Within HSE06+D3(BJ), 6R-tantalum(IV) sulfide (No. 160) (remark: doubtful: it includes the strain energy of another functional's geometry) is found to have an E_form of -1.24 eV atom⁻¹. In the lab, TaS2 (P63/mmc) shows a formation enthalpy of -354 kJ/mol (powder, Kubaschewski's thermochemical tables).